{"compound": "Mn2O(OH)Br2", "space_group": "Pm", "method": "r2SCAN+rVV10", "largest atomic magnetic moment [Bohr magnetons]": 3.96, "μ_0M_s [T]": 0.00, "energy by which FM order is favored over the best competing order [meV per magnetic atom]": -34}
{"compound": "NaV2O4", "space_group": "Pnma", "method": "r2SCANh", "largest atomic magnetic moment [Bohr magnetons]": 1.44, "μ_0M_s [T]": 0.00}
{"compound": "Ca2VO4", "space_group": "P42/ncm", "method": "DFT-HSE06", "largest atomic magnetic moment [Bohr magnetons]": 0.76, "μ_0M_s [T]": 0.00, "energy by which FM order is favored over the best competing order [meV per magnetic atom]": -50}
{"compound": "Mg2CrF6", "space_group": "P2/m", "method": "r2SCAN+U", "largest atomic magnetic moment [Bohr magnetons]": 2.84, "μ_0M_s [T]": 0.00, "energy by which FM order is favored over the best competing order [meV per magnetic atom]": -174}
{"compound": "CuCoF6", "space_group": "C2/m", "method": "r2SCAN+U", "largest atomic magnetic moment [Bohr magnetons]": 3.06, "μ_0M_s [T]": 0.24, "energy by which FM order is favored over the best competing order [meV per magnetic atom]": -200}
{"compound": "FeGaS3", "space_group": "P6_3mc", "method": "DFT-r2SCAN", "largest atomic magnetic moment [Bohr magnetons]": 3.33, "μ_0M_s [T]": 0.00, "energy by which FM order is favored over the best competing order [meV per magnetic atom]": -525.1}
{"compound": "GdMgAu2", "space_group": "I4/mmm", "method": "r2SCAN+rVV10", "largest atomic magnetic moment [Bohr magnetons]": 7.12, "μ_0M_s [T]": 1.05, "unsigned degree of spin polarisation at E_F [%]": 7, "energy by which FM order is favored over the best competing order [meV per magnetic atom]": 8.4}
{"compound": "CoGeF8", "space_group": "P-1", "method": "r2SCAN+U", "largest atomic magnetic moment [Bohr magnetons]": 2.27, "μ_0M_s [T]": 0.00, "energy by which FM order is favored over the best competing order [meV per magnetic atom]": -1}
{"compound": "Mn2CrTaO6", "space_group": "R3", "method": "DFT-r2SCAN", "largest atomic magnetic moment [Bohr magnetons]": 4.08, "μ_0M_s [T]": 0.00, "energy by which FM order is favored over the best competing order [meV per magnetic atom]": -48}
{"compound": "UPd2Al3", "space_group": "P6/mmm", "method": "DFT-r2SCAN", "largest atomic magnetic moment [Bohr magnetons]": 2.41, "unsigned degree of spin polarisation at E_F [%]": 16, "experimental value": "ordered moment = 0.85 μB (hexagonal, for U)"}
{"compound": "FeCrO3", "space_group": "R-3", "method": "PBE+U", "largest atomic magnetic moment [Bohr magnetons]": 3.81, "μ_0M_s [T]": 0.45, "energy by which FM order is favored over the best competing order [meV per magnetic atom]": -137}
{"compound": "K2CrIr3P4", "space_group": "C222", "method": "DFT-r2SCAN", "largest atomic magnetic moment [Bohr magnetons]": 2.09, "μ_0M_s [T]": 0.00, "unsigned degree of spin polarisation at E_F [%]": 0.0, "energy by which FM order is favored over the best competing order [meV per magnetic atom]": -12}